Ba2CaB6O12 (R-3); r2SCAN+rVV10; theoretical energy gap 5.75 eV; vs measured: optical gap 6.97 eV (single crystal, UV transmission cutoff)
type-B CoSi2 on silicon doped at 2 × 10²⁰ cm⁻³ with boron occupying 1/3 of the sites in plane 1; PBEsol; ideal work of adhesion 3.05 J m⁻²; depth at which the Fermi level lies in the slab's own bands 0.017 eV
Mg3TeO6 (R3); r2SCAN; theoretical energy gap 3.99 eV
Na5(N3)Cl4 (R-3m); r2SCAN; high-frequency dielectric constant ε_∞ (r2SCAN) 2.36
ZnPtV2O8 (Pmma); HSE06; theoretical minimum direct band gap 2.54 eV
Au deposited at 318 K and 0.05 ML/s on Pd(100) under −2% strain; PBE hop and exchange barriers with kinetic Monte Carlo; atoms incorporated in the seed via site exchange 0.0 %
Bi2MnO6 (P-31c), V_O^{0} defect; r2SCAN+U; net magnetic moment of the vacancy supercell relative to the pristine supercell 0.00 μB
TiGeSb (P4/nmm); r2SCAN; theoretical energy gap 0.00 eV
silicon-doped Al34Ga10B4N48 subjected to +1% strain; HSE (32% exact exchange); energy above the composition-weighted average of the unstrained binaries 154 meV per cation
CsVB2O6 (Pmn2_1); r2SCAN; formation energy from the elements -2.54 eV atom⁻¹
K2Pd3As(10-11) surface (R-3m); r2SCAN; surface formation energy 0.44 J m⁻²
Cu2SnF6 (C2/m); r2SCAN; cell volume per atom 13.3 A^3/atom
KAuF4 (I4/mcm), face: (0 0 1); PET-OMat, on slabs that it relaxed and DFT didn't; average surface energy of the equilibrium crystal shape from slabs relaxed only with a machine-learning potential 0.18 J m⁻²; area fraction of the dominant facet family in the Wulff shape (slabs relaxed by MLIP only) 50 %; Wulff shape flatness (slabs relaxed with an MLIP only) 1; elongation ratio of the Wulff construction (ML-potential-relaxed slabs, no DFT relaxation) 1.23; Wulff particle sphericity Ψ (slabs relaxed by MLFF only) 0.90; {001} area fraction of the Wulff shape (slabs relaxed by MLIP only) 15 %
LaPd2Ga3 (P6/mmm), (10-10) surface; RPBE; DFT-RPBE energy of side-by-side CH4 dissociation products 0.77 eV
PrZrN2 (R-3m); r2SCAN (remark: 4f moments left out); magnetization M 0.00 μ_B/atom
CuMoO4 (I-4); r2SCAN+U; formation energy from the elements -1.50 eV atom⁻¹; vs measured: CuMoO4 (P-1): formation enthalpy -226.6 kcal/mol
C14 HfAl2 (P63/mmc); r2SCAN; cell volume per atom 17.1 A^3/atom
CaCd2Sb2 (P-3m1); r2SCAN+rVV10; magnetization M 0.00 μ_B/atom
TlSe-type InGaTe2(110) surface (I4/mcm); r2SCAN+rVV10; ionisation energy 4.30 eV
LuCoSn (Pnma); r2SCAN; formation energy from the elements -0.45 eV atom⁻¹
YCuOSe (P4/nmm); r2SCAN+rVV10; theoretical density 6.37 g/cc; energy relative to competing phases 8 meV per atom; cohesion energy 5.72 eV atom⁻¹
TlGeIO6 (P312); r2SCAN; formation energy from the elements -0.89 eV atom⁻¹
GeO2 grown in a hydrogen ambient (10^0 bar, 1100 °C, anion share 1) with Ga at a doping level of 10^15 cm⁻³ and given a post-growth anneal at 1000 °C; HSE (33% exact exchange) with charged-cell correction (remark: hydrogen from H2 or its compound with the anion, whichever gives it the lower chemical potential); acceptor level measured from the valence-band edge 0.682 eV
MgBe2N2 (Pnma), C on N's site; the study of a defect (r2SCAN+rVV10, against HSE06's band edges); defect formation energy at mid-gap under the most favorable growth conditions 0.45 eV